Formula	Space group	Functional	Result	expt.
zinc diarsenide	P4₃2₁2	r²SCAN	bulk modulus K 61 GPa	ZnAs2 (P21/c): bulk modulus 56 GPa
Ca₂Pt₃O₈	R3̄m	HSE	V/N 13.1 Å³/atom	volume 13.13 Å³/atom (diffraction)
ordered VW₀.₅Mo₀.₅	Fm3̄m	r²SCAN	crystal density 11.04 g/cm³; cohesion energy 5.84 eV/atom; DOS at E_F 0.72 per eV per atom	-
V₂RuGe (210) surface	F4̄3m	r²SCAN	work function 4.04 eV	-
Nb₂W₃Mo₂	I4/mmm	r²SCAN	V/N 16.4 Å³/atom	-
Au₃F₈	P2₁/c	r²SCAN+D4	shear modulus 12 GPa; Young's modulus (Y) 31 GPa	-
LaCu4Al2	Pnma	LDA	E_form -0.32 eV/atom	-
Ag3SbSe4	Pmn21	HSE	E_form -0.21 eV/atom	-